At the GGA-PBEsol level, NaLaZr2O6 [P4/mmm] shows a lowest zone-center optical phonon frequency (negative if imaginary) of -90.12 cm⁻¹. At the PET-OMat-S+D3(BJ) (machine-learned potential) level, rocksalt MgO (+4.5% isotropic strain within the (111) plane) shows an atomic volume of 10.0 A^3/atom. When unstrained MgO (Fm-3m) is measured, the volume is 9.31 Å³/atom (296 K, diffraction).